Relaxed structures from a DFT study of interstitial Au in ZrSiO4 (I41/amd)

They can include metastable forms and reference structures, such as a clean host or a free molecule. Learned potentials proposed many of the starting structures, and made any amorphous part.

A periodic cell (AuO168Si42Zr42, charge -2, atomic moments summing to 0.8 μB), relaxed in r2SCAN:
253
Lattice="-13.2452 0 5.988 -6.6226 -13.2452 0 3.3113 3.3113 14.9701" pbc="T T T"
O -4.592 -8.274 0.312
Si -3.307 -4.967 0.74
O -6.642 -12.808 1.178
O -6.657 -10.369 1.175
O -9.944 -12.853 1.815
O -3.311 -6.187 1.809
O -3.307 -3.753 1.814
Si -6.623 -4.974 2.243
Si -6.633 -11.588 2.25
Zr -3.314 -1.67 2.251
O -7.855 -8.284 2.656
O -5.423 -8.282 2.665
O -5.408 -1.666 2.673
O -1.22 -1.704 2.68
O -12.037 -11.586 3.318
O -7.831 -11.612 3.343
O -7.846 -4.971 3.313
O -5.407 -4.975 3.315
Si -6.637 -8.281 3.732
Zr -3.311 -4.976 3.741
Si -6.63 -1.657 3.739
Zr -9.928 -11.608 3.753
Zr -9.94 -4.985 3.753
O -3.337 -7.061 4.148
O -9.94 -9.51 4.198
O -9.927 -7.047 4.203
O -9.949 -2.88 4.173
O -3.331 -2.888 4.162
O -3.316 -0.453 4.166
O -13.293 -9.491 4.817
O -6.648 -9.496 4.809
O -13.306 -7.054 4.841
O -6.65 -7.058 4.801
O -6.635 -2.878 4.806
O -6.633 -0.437 4.809
O -0.061 -0.425 4.789
Zr -13.259 -11.582 5.233
Zr -6.628 -11.59 5.243
Zr -13.246 -4.97 5.237
Zr -6.629 -4.968 5.231
Si -9.946 -1.661 5.245
Si -3.323 -1.672 5.239
Si -9.955 -8.279 5.252
O -2.117 -5.012 5.627
O -17.798 -11.58 5.661
O -15.353 -11.584 5.659
O -11.17 -11.6 5.667
O -8.727 -11.583 5.665
O -11.163 -4.962 5.676
O -8.721 -4.951 5.673
O -4.545 -4.962 5.657
O -15.386 -8.279 6.312
O -11.183 -8.28 6.313
O -8.734 -8.281 6.325
O -4.55 -8.26 6.295
O -11.167 -1.656 6.313
O -8.723 -1.661 6.309
O -4.554 -1.657 6.295
O -2.123 -1.69 6.317
Si -16.574 -11.586 6.725
Si -9.947 -11.593 6.734
Zr -13.282 -8.279 6.73
Zr -6.64 -8.267 6.729
Si -9.941 -4.958 6.748
Si -3.317 -4.966 6.721
Zr -13.25 -1.656 6.748
Zr -6.629 -1.657 6.726
O -6.629 -6.181 7.141
O -6.614 -3.744 7.14
O -0.018 0.509 7.139
O -13.256 -10.374 7.153
O -6.625 -10.328 7.171
O -13.263 -6.187 7.163
O -13.252 -3.748 7.157
O -6.637 0.437 7.152
O -16.569 -10.369 7.8
O -9.947 -10.376 7.805
O -9.951 -6.191 7.802
O -3.329 -6.185 7.794
O -3.33 -3.753 7.801
O -9.951 -3.735 7.815
O -9.949 0.436 7.783
O -3.318 0.431 7.802
Si -13.248 -11.591 8.226
Si -6.624 -11.552 8.239
Zr -16.604 -8.277 8.213
Zr -9.95 -8.282 8.236
Zr -3.326 -8.247 8.231
Si -13.256 -4.966 8.231
Si -6.636 -4.961 8.214
Zr -9.933 -1.654 8.243
Zr -3.299 -1.665 8.214
O -14.492 -8.294 8.642
O -12.051 -8.3 8.649
O -7.833 -1.672 8.635
O -5.396 -1.644 8.641
O -7.849 -8.276 8.654
O -5.413 -8.263 8.655
O -12.03 -1.633 8.662
O -1.225 -1.627 8.668
O -18.644 -11.587 9.294
O -14.467 -11.584 9.296
O -12.028 -11.599 9.297
O -14.469 -4.965 9.307
O -12.039 -4.97 9.295
O -7.857 -4.955 9.262
O -5.417 -4.971 9.284
O -1.223 1.674 9.309
O 1.215 1.688 9.319
Zr -16.555 -11.576 9.71
Si -13.274 -8.303 9.715
Si -6.632 -8.272 9.729
Zr -3.352 -4.967 9.743
Si -13.244 -1.673 9.745
Si -6.617 -1.652 9.709
Si -0.012 -1.593 9.745
Zr -3.314 1.647 9.723
Zr -9.949 -4.983 9.752
O -16.565 -9.49 10.142
O -9.947 -9.528 10.15
O -9.926 -7.114 10.114
O -9.809 -0.406 10.084
O -3.296 -0.435 10.149
O -3.337 -7.057 10.158
O -3.316 -2.875 10.152
O -9.994 -2.833 10.203
O -13.27 -9.525 10.788
O -6.634 -9.487 10.805
O -13.278 -7.086 10.783
O -6.621 -7.053 10.796
O -13.185 -2.89 10.823
O -6.615 -2.874 10.77
O -6.62 -0.436 10.783
O -0.061 -0.41 10.855
Si -16.572 -8.272 11.216
Si -9.95 -8.304 11.221
Si -3.338 -8.263 11.24
Zr -13.214 -5.01 11.228
Zr -6.619 -4.959 11.219
Si -3.296 -1.653 11.219
Si -9.925 -1.563 11.23
Zr -6.626 1.633 11.226
Zr -0.011 1.681 11.246
O -8.709 -5.025 11.515
O -17.775 -11.527 11.637
O -11.092 -5.198 11.584
O -4.529 -5.004 11.621
O -15.34 -11.567 11.651
O -2.105 -4.96 11.683
O -4.538 1.64 11.651
O -2.1 1.656 11.655
O 2.086 1.667 11.663
O -11.121 -1.158 12.222
O -15.353 -8.279 12.288
O -11.18 -8.338 12.278
O -8.732 -8.314 12.295
O -4.558 -8.266 12.31
O -2.082 -1.672 12.296
O -8.693 -1.638 12.303
O -4.512 -1.624 12.289
Si -16.564 -11.517 12.713
Zr -13.257 -8.323 12.71
Zr -6.657 -8.228 12.74
Si -3.342 -4.967 12.725
Zr -6.587 -1.702 12.71
Zr 0.006 -1.655 12.717
Zr -13.23 -1.595 12.724
Si -3.319 1.644 12.725
Si -9.761 -4.984 12.778
O -13.287 -6.274 13.139
O -6.744 -6.157 13.132
O -6.416 -3.732 13.09
O -6.624 0.421 13.144
O -13.261 -10.396 13.15
O -6.636 -10.357 13.158
O -13.54 -3.873 13.184
O 0.006 0.443 13.164
Au -11.246 -3.456 13.55
O -9.947 -10.393 13.806
O -16.572 -10.303 13.789
O -9.959 -6.303 13.761
O -3.371 -6.183 13.803
O -3.347 -3.741 13.786
O -3.304 0.423 13.794
O -9.898 0.559 13.842
O -8.599 -4.279 13.872
Zr -9.959 -8.295 14.236
Zr -3.339 -8.273 14.229
Si -6.945 -4.899 14.207
Zr -3.3 -1.662 14.217
Zr -9.816 -1.465 14.24
Si -6.627 1.63 14.225
Si -0.003 1.667 14.228
Si -13.371 -5.103 14.252
O -5.423 -8.275 14.646
O -1.216 -1.653 14.643
O -7.768 -1.621 14.639
O -14.488 -8.296 14.657
O -12.053 -8.328 14.65
O -7.857 -8.287 14.682
O -5.355 -1.642 14.669
O -12.02 -1.399 14.713
O -14.558 -5.078 15.342
O -12.158 -5.149 15.348
O -5.537 -4.878 15.251
O -5.406 1.633 15.294
O -1.223 1.646 15.298
O -7.841 1.658 15.307
O 1.218 1.66 15.3
O -7.782 -5.428 15.581
Zr -9.855 -5.001 15.645
Si -13.266 -8.304 15.726
Si -6.624 -8.294 15.74
Zr -3.451 -4.958 15.686
Si -6.574 -1.659 15.735
Zr -3.313 1.645 15.718
Zr -9.937 1.706 15.741
O -10.001 -7.09 16.149
O -9.857 -2.85 16.091
O -3.313 -2.88 16.141
O -3.297 -0.439 16.148
O -16.575 -9.482 16.159
O -9.944 -9.529 16.168
O -9.868 -0.39 16.186
O -13.258 -9.524 16.8
O -13.285 -7.107 16.826
O -13.234 -2.863 16.754
O -6.645 -2.881 16.799
O -6.605 -0.441 16.808
O -6.506 -7.149 16.884
Si -9.954 -8.293 17.222
Zr -13.255 -4.984 17.217
Zr -6.637 -5.019 17.235
Si -9.91 -1.667 17.2
Zr -6.626 1.645 17.226
O -11.18 -4.943 17.636
O -4.539 1.647 17.642
O -8.715 -4.91 17.722
O -8.717 1.685 17.658
O -15.366 -8.276 18.301
O -11.168 -8.301 18.302
O -11.149 -1.664 18.256
O -8.716 -1.667 18.307
Zr -13.265 -8.281 18.715
Si -9.976 -4.949 18.713
Si -9.941 1.663 18.724
O -13.269 -6.187 19.142
O -13.265 -3.737 19.138
O -6.63 2.872 19.147
O -9.94 0.437 19.786
O -9.949 2.879 19.798
Si -13.298 -4.96 20.209
O -12.024 -1.648 20.624

A periodic cell (AuO168Si42Zr42, atomic moments summing to 0.8 μB), relaxed in r2SCAN with forces of up to 0.12 eV/Å left:
253
Lattice="-13.2452 0 5.988 -6.6226 -13.2452 0 3.3113 3.3113 14.9701" pbc="T T T"
O -4.54 -8.264 0.329
Si -3.31 -4.962 0.747
O -7.059 -12.62 1.121
O -6.695 -10.252 1.129
O -9.957 -12.801 1.804
O -3.311 -6.18 1.821
O -3.306 -3.741 1.818
Si -6.796 -11.4 2.247
Si -6.619 -4.934 2.249
Zr -3.313 -1.644 2.238
O -7.855 -8.251 2.676
O -5.412 -8.249 2.684
O -1.204 -1.671 2.655
O -5.397 -1.638 2.668
O -12.055 -11.586 3.312
O -7.84 -4.948 3.316
O -5.395 -4.947 3.313
O -7.938 -11.488 3.373
O -5.545 -11.22 3.363
Zr -9.931 -4.976 3.733
Zr -3.309 -4.956 3.743
Si -6.617 -1.646 3.739
Zr -9.988 -11.584 3.752
Si -6.637 -8.248 3.752
O -9.905 -2.895 4.129
O -9.96 -9.498 4.17
O -9.948 -7.063 4.17
O -3.318 -7.049 4.166
O -3.289 -2.866 4.165
O -3.304 -0.431 4.158
O -13.241 -9.502 4.81
O -13.254 -7.067 4.814
O -6.624 -7.023 4.816
O -6.598 -2.868 4.807
O 0.046 -0.456 4.771
O -6.629 -0.429 4.816
O -6.684 -9.44 4.862
Zr -13.256 -11.585 5.23
Zr -6.652 -11.555 5.25
Si -9.95 -8.282 5.244
Zr -13.25 -4.989 5.23
Zr -6.619 -4.952 5.239
Si -9.917 -1.709 5.236
Si -3.295 -1.646 5.236
O -15.329 -11.472 5.598
O -17.77 -11.614 5.702
O -11.167 -11.592 5.669
O -8.73 -11.599 5.684
O -11.155 -4.98 5.666
O -8.712 -4.989 5.655
O -4.53 -4.959 5.662
O -2.095 -4.984 5.667
O -15.35 -8.291 6.31
O -11.17 -8.29 6.315
O -8.734 -8.274 6.32
O -4.541 -8.27 6.31
O -11.139 -1.829 6.29
O -8.683 -1.745 6.296
O -4.518 -1.653 6.303
O -2.085 -1.622 6.319
Si -16.491 -11.563 6.722
Si -9.949 -11.597 6.746
Zr -13.256 -8.29 6.737
Zr -6.639 -8.261 6.741
Si -9.928 -5.013 6.727
Si -3.314 -4.968 6.738
Zr -13.281 -1.739 6.722
Zr -6.593 -1.653 6.731
O -13.302 -3.804 7.118
O 0.015 0.436 7.149
O -13.255 -10.373 7.162
O -6.615 -10.372 7.161
O -13.247 -6.215 7.166
O -6.625 -6.178 7.164
O -6.612 -3.746 7.158
O -6.622 0.439 7.165
O -9.492 0.453 7.733
O -16.565 -10.37 7.827
O -9.943 -10.377 7.814
O -9.944 -6.224 7.804
O -3.322 -6.186 7.812
O -9.891 -3.819 7.824
O -3.301 -3.745 7.805
O -3.322 0.433 7.818
Si -13.235 -11.587 8.239
Zr -16.572 -8.267 8.237
Zr -9.948 -8.295 8.237
Zr -3.322 -8.278 8.235
Si -13.251 -4.992 8.233
Si -6.622 -4.961 8.236
Zr -9.822 -1.774 8.235
Zr -3.287 -1.653 8.233
Au -11.735 0.055 8.159
Si 0.006 1.649 8.231
O -7.774 -1.682 8.647
O -14.478 -8.286 8.661
O -12.039 -8.293 8.664
O -7.851 -8.282 8.661
O -5.41 -8.278 8.659
O -1.202 -1.651 8.658
O -5.363 -1.648 8.662
O -12.012 -2.175 8.769
O -12.012 -11.594 9.306
O -14.428 -11.535 9.349
O -14.469 -4.97 9.306
O -12.03 -4.99 9.305
O -7.836 -4.978 9.314
O -5.401 -4.962 9.305
O -1.215 1.648 9.3
O 1.222 1.651 9.308
Zr -16.494 -11.553 9.748
Si -13.258 -8.286 9.735
Si -6.629 -8.281 9.73
Zr -9.933 -4.992 9.736
Zr -3.312 -4.963 9.728
Si -13.249 -1.744 9.745
Si -6.575 -1.657 9.738
Si 0.018 -1.656 9.729
Zr -3.305 1.649 9.732
O -16.543 -9.482 10.164
O -9.943 -9.506 10.16
O -9.948 -7.069 10.157
O -3.315 -7.056 10.16
O -9.821 -2.901 10.175
O -3.296 -2.872 10.154
O -9.83 -0.439 10.164
O -3.29 -0.433 10.158
O -13.246 -9.496 10.818
O -6.63 -9.5 10.801
O -13.263 -7.066 10.806
O -6.626 -7.06 10.801
O -6.597 -2.873 10.81
O -6.607 -0.432 10.802
O 0.018 -0.437 10.801
O -13.366 -2.9 10.878
Si -16.562 -8.26 11.234
Si -9.95 -8.287 11.229
Si -3.315 -8.278 11.228
Zr -13.252 -4.981 11.241
Zr -6.626 -4.964 11.229
Si -9.887 -1.663 11.227
Si -3.297 -1.653 11.226
Zr -6.604 1.659 11.238
Zr 0.006 1.657 11.228
O -17.77 -11.606 11.619
O -11.156 -4.958 11.648
O -4.535 -4.95 11.645
O -2.096 -4.943 11.641
O -15.335 -11.569 11.658
O -8.717 -4.988 11.655
O -4.523 1.656 11.653
O -2.084 1.662 11.653
O 2.098 1.681 11.661
O -15.345 -8.268 12.308
O -11.168 -8.279 12.302
O -8.731 -8.277 12.298
O -4.539 -8.283 12.297
O -11.135 -1.676 12.27
O -8.694 -1.656 12.327
O -2.081 -1.65 12.302
O -4.518 -1.644 12.297
Zr -13.256 -8.283 12.732
Zr -6.648 -8.267 12.717
Si -9.938 -4.967 12.724
Si -3.315 -4.942 12.712
Zr -13.232 -1.662 12.723
Zr -6.61 -1.655 12.73
Zr 0.004 -1.659 12.722
Si -9.947 1.653 12.719
Si -3.304 1.664 12.723
O -6.642 -6.171 13.136
O -6.629 -3.738 13.147
O -0.004 0.435 13.143
O -13.245 -10.372 13.155
O -6.627 -10.364 13.152
O -13.245 -6.191 13.154
O -13.235 -3.754 13.172
O -6.621 0.437 13.152
O -16.58 -10.372 13.791
O -9.939 -10.364 13.794
O -9.951 -6.186 13.796
O -3.31 -6.161 13.775
O -9.934 -3.749 13.797
O -3.311 -3.721 13.786
O -9.94 0.433 13.79
O -3.306 0.446 13.796
Zr -9.954 -8.273 14.219
Zr -3.363 -8.239 14.208
Si -13.243 -4.975 14.232
Si -6.633 -4.959 14.217
Zr -9.922 -1.658 14.218
Zr -3.307 -1.631 14.218
Si -6.626 1.654 14.227
Si -0.015 1.655 14.213
O -7.882 -8.277 14.645
O -5.472 -8.201 14.587
O -12.01 -1.653 14.64
O -5.395 -1.654 14.645
O -1.222 -1.646 14.649
O -14.478 -8.287 14.65
O -12.04 -8.283 14.653
O -7.837 -1.66 14.653
O -14.467 -4.978 15.298
O -12.026 -4.98 15.305
O -7.85 -4.965 15.291
O -5.413 -4.945 15.287
O 1.202 1.637 15.288
O -7.848 1.654 15.294
O -5.406 1.656 15.298
O -1.228 1.658 15.29
Si -13.26 -8.286 15.725
Si -6.655 -8.265 15.705
Zr -9.939 -4.966 15.719
Zr -3.323 -4.9 15.703
Si -6.616 -1.657 15.717
Zr -9.934 1.658 15.721
Zr -3.316 1.671 15.717
O -16.559 -9.496 16.142
O -9.945 -9.495 16.135
O -9.948 -7.053 16.139
O -9.932 -2.874 16.141
O -3.31 -2.839 16.144
O -9.931 -0.431 16.147
O -3.308 -0.41 16.143
O -13.261 -9.505 16.8
O -13.265 -7.065 16.795
O -6.646 -7.049 16.784
O -13.235 -2.877 16.788
O -6.615 -2.876 16.793
O -6.62 -0.436 16.781
Si -9.959 -8.275 17.204
Zr -13.251 -4.971 17.217
Zr -6.631 -4.965 17.214
Si -9.93 -1.655 17.213
Zr -6.619 1.649 17.22
O -11.161 -4.971 17.644
O -8.72 -4.963 17.636
O -4.526 1.664 17.639
O -8.708 1.664 17.65
O -15.349 -8.284 18.298
O -11.174 -8.285 18.27
O -11.151 -1.664 18.285
O -8.712 -1.66 18.287
Zr -13.259 -8.284 18.714
Si -9.938 -4.972 18.71
Si -9.927 1.67 18.723
O -13.285 -6.181 19.129
O -13.251 -3.745 19.138
O -6.611 2.859 19.172
O -9.954 0.426 19.771
O -9.912 2.869 19.827
Si -13.259 -4.967 20.207
O -12.033 -1.67 20.623

A periodic cell (AuO168Si42Zr42, charge +2, atomic moments summing to 0.9 μB), relaxed in r2SCAN with forces of up to 0.13 eV/Å left:
253
Lattice="-13.2452 0 5.988 -6.6226 -13.2452 0 3.3113 3.3113 14.9701" pbc="T T T"
O -4.533 -8.272 0.324
Si -3.312 -4.946 0.741
O -6.688 -10.323 1.125
O -6.966 -12.756 1.276
O -9.925 -12.804 1.815
O -3.31 -6.163 1.817
O -3.313 -3.731 1.82
Si -6.795 -11.409 2.293
Si -6.623 -4.942 2.251
Zr -3.351 -1.648 2.251
O -7.841 -8.278 2.674
O -5.404 -8.272 2.668
O -1.23 -1.722 2.654
O -5.417 -1.642 2.674
O -12.036 -11.594 3.307
O -5.471 -11.48 3.283
O -7.843 -4.956 3.32
O -5.401 -4.954 3.319
O -7.922 -11.438 3.402
Si -6.621 -8.267 3.749
Zr -9.932 -4.976 3.734
Zr -3.313 -4.945 3.749
Si -6.637 -1.653 3.743
Zr -9.979 -11.579 3.756
O -9.919 -2.882 4.148
O -9.962 -9.5 4.166
O -9.939 -7.062 4.167
O -3.319 -7.041 4.166
O -3.316 -2.862 4.166
O -3.301 -0.428 4.163
O -13.221 -9.511 4.805
O -6.605 -9.489 4.826
O -13.248 -7.08 4.808
O -6.624 -7.049 4.817
O -6.616 -2.871 4.816
O -6.631 -0.435 4.819
O -0.006 -0.414 4.753
Zr -13.203 -11.591 5.221
Si -9.94 -8.283 5.239
Zr -13.251 -5.021 5.213
Zr -6.621 -4.965 5.243
Si -9.908 -1.689 5.235
Si -3.295 -1.646 5.24
Zr -6.643 -11.576 5.284
O -15.259 -11.442 5.579
O -11.146 -11.599 5.673
O -8.715 -11.602 5.693
O -17.71 -11.481 5.701
O -11.162 -4.978 5.67
O -8.716 -4.985 5.662
O -4.531 -4.959 5.665
O -2.093 -4.961 5.664
O -15.342 -8.286 6.305
O -11.157 -8.289 6.314
O -8.716 -8.295 6.306
O -4.538 -8.256 6.32
O -11.148 -1.786 6.31
O -8.702 -1.728 6.327
O -4.516 -1.646 6.308
O -2.074 -1.644 6.308
Si -16.384 -11.412 6.69
Zr -13.244 -8.305 6.737
Zr -6.627 -8.268 6.744
Si -9.934 -5.026 6.726
Si -3.311 -4.962 6.738
Zr -13.373 -1.83 6.705
Zr -6.581 -1.663 6.731
Si -9.931 -11.603 6.756
O -13.269 -3.816 7.144
O -13.241 -10.384 7.167
O -6.613 -10.376 7.166
O -13.248 -6.228 7.157
O -6.627 -6.184 7.162
O -6.62 -3.747 7.163
O -6.635 0.427 7.167
O 0.016 0.438 7.155
Au -11.591 0.238 7.484
O -9.592 0.485 7.705
O -9.939 -10.383 7.818
O -9.937 -6.228 7.81
O -3.313 -6.18 7.812
O -9.912 -3.816 7.824
O -3.307 -3.741 7.808
O -3.315 0.424 7.819
O -16.492 -10.327 7.858
Si -13.226 -11.6 8.241
Zr -9.938 -8.307 8.235
Zr -3.317 -8.27 8.236
Zr -16.556 -8.218 8.239
Si -13.248 -5.026 8.241
Si -6.621 -4.968 8.237
Zr -3.286 -1.658 8.242
Si 0.009 1.65 8.243
Zr -9.804 -1.83 8.263
O -14.472 -8.281 8.664
O -12.031 -8.297 8.662
O -7.847 -8.285 8.658
O -5.406 -8.275 8.662
O -12.031 -1.782 8.659
O -7.797 -1.686 8.669
O -5.374 -1.654 8.655
O -1.201 -1.652 8.653
O -14.446 -11.578 9.329
O -12.014 -11.6 9.313
O -14.467 -4.984 9.306
O -12.02 -4.981 9.298
O -7.844 -4.97 9.308
O -5.402 -4.967 9.307
O -1.214 1.647 9.306
O 1.224 1.655 9.316
Si -13.249 -8.288 9.734
Si -6.628 -8.28 9.73
Zr -3.309 -4.961 9.728
Si -13.27 -1.686 9.735
Si -6.572 -1.659 9.744
Si 0.016 -1.651 9.729
Zr -3.301 1.645 9.737
Zr -16.484 -11.525 9.797
Zr -9.929 -5.023 9.75
O -9.95 -0.439 10.081
O -16.561 -9.477 10.178
O -9.939 -9.513 10.159
O -9.943 -7.081 10.158
O -3.304 -7.052 10.161
O -9.89 -2.887 10.158
O -3.302 -2.872 10.155
O -3.299 -0.437 10.159
O -13.253 -9.505 10.81
O -6.628 -9.496 10.806
O -13.246 -7.064 10.802
O -6.631 -7.061 10.804
O -13.259 -2.882 10.819
O -6.6 -2.877 10.809
O -6.606 -0.43 10.799
O 0.016 -0.432 10.801
Si -9.949 -8.298 11.231
Si -3.305 -8.274 11.222
Si -16.563 -8.247 11.242
Zr -13.248 -4.979 11.235
Zr -6.618 -4.967 11.229
Si -3.305 -1.655 11.23
Si -9.932 -1.632 11.207
Zr -6.592 1.656 11.244
Zr 0.004 1.658 11.23
O -17.764 -11.593 11.628
O -11.15 -4.969 11.644
O -8.715 -4.984 11.649
O -4.531 -4.951 11.647
O -2.088 -4.946 11.645
O -15.343 -11.582 11.654
O -4.524 1.654 11.654
O -2.086 1.659 11.653
O 2.094 1.695 11.676
O -15.341 -8.259 12.304
O -11.166 -8.284 12.302
O -8.729 -8.28 12.299
O -4.53 -8.271 12.301
O -2.087 -1.652 12.302
O -11.157 -1.638 12.268
O -8.713 -1.616 12.276
O -4.527 -1.649 12.3
Si -16.566 -11.584 12.736
Zr -13.254 -8.28 12.727
Zr -6.658 -8.273 12.711
Si -9.934 -4.964 12.723
Si -3.309 -4.936 12.71
Zr -13.234 -1.664 12.726
Zr -6.62 -1.655 12.723
Zr -0.001 -1.652 12.717
Si -3.305 1.663 12.725
O -13.246 -6.186 13.146
O -6.619 -6.186 13.147
O -6.629 -3.744 13.144
O -6.627 0.439 13.149
O -0.02 0.439 13.142
O -13.252 -10.372 13.152
O -6.636 -10.36 13.154
O -13.238 -3.748 13.151
O -16.57 -10.362 13.797
O -9.942 -10.364 13.793
O -9.94 -6.181 13.795
O -3.312 -6.165 13.775
O -9.932 -3.735 13.782
O -3.308 -3.729 13.796
O -9.942 0.442 13.799
O -3.314 0.446 13.798
Zr -9.949 -8.273 14.216
Zr -3.388 -8.211 14.158
Si -13.243 -4.969 14.222
Si -6.624 -4.962 14.217
Zr -9.927 -1.649 14.21
Zr -3.311 -1.63 14.216
Si -6.635 1.655 14.225
Si -0.048 1.657 14.208
O -14.473 -8.284 14.644
O -12.033 -8.283 14.648
O -7.857 -8.278 14.638
O -5.426 -8.258 14.625
O -12.015 -1.654 14.636
O -7.842 -1.657 14.637
O -5.402 -1.653 14.644
O -1.222 -1.642 14.646
O -14.463 -4.966 15.292
O -12.024 -4.968 15.294
O -7.842 -4.963 15.29
O -5.401 -4.953 15.288
O 1.176 1.631 15.283
O -7.852 1.655 15.301
O -5.418 1.658 15.299
O -1.246 1.665 15.297
Si -13.255 -8.284 15.712
Si -6.646 -8.272 15.712
Zr -9.934 -4.961 15.709
Zr -3.317 -4.902 15.71
Si -6.625 -1.655 15.712
Zr -9.938 1.662 15.731
Zr -3.333 1.667 15.712
O -16.551 -9.494 16.148
O -9.932 -9.497 16.13
O -9.93 -7.054 16.133
O -9.93 -2.87 16.131
O -3.31 -2.849 16.146
O -9.932 -0.425 16.147
O -3.315 -0.416 16.146
O -13.259 -9.497 16.799
O -13.257 -7.065 16.788
O -6.632 -7.054 16.782
O -13.238 -2.871 16.786
O -6.62 -2.872 16.79
O -6.632 -0.436 16.784
Si -9.939 -8.277 17.192
Zr -13.246 -4.956 17.206
Zr -6.628 -4.964 17.209
Si -9.933 -1.654 17.206
Zr -6.631 1.647 17.215
O -11.156 -4.979 17.636
O -8.715 -4.965 17.628
O -4.546 1.668 17.645
O -8.709 1.673 17.671
O -15.351 -8.282 18.316
O -11.154 -8.289 18.257
O -11.15 -1.671 18.283
O -8.718 -1.661 18.288
Zr -13.225 -8.266 18.668
Si -9.932 -4.984 18.7
Si -9.932 1.68 18.734
O -13.265 -6.18 19.125
O -13.245 -3.738 19.133
O -6.616 2.896 19.2
O -9.976 0.425 19.781
O -9.915 2.873 19.859
Si -13.251 -4.957 20.201
O -12.024 -1.65 20.63
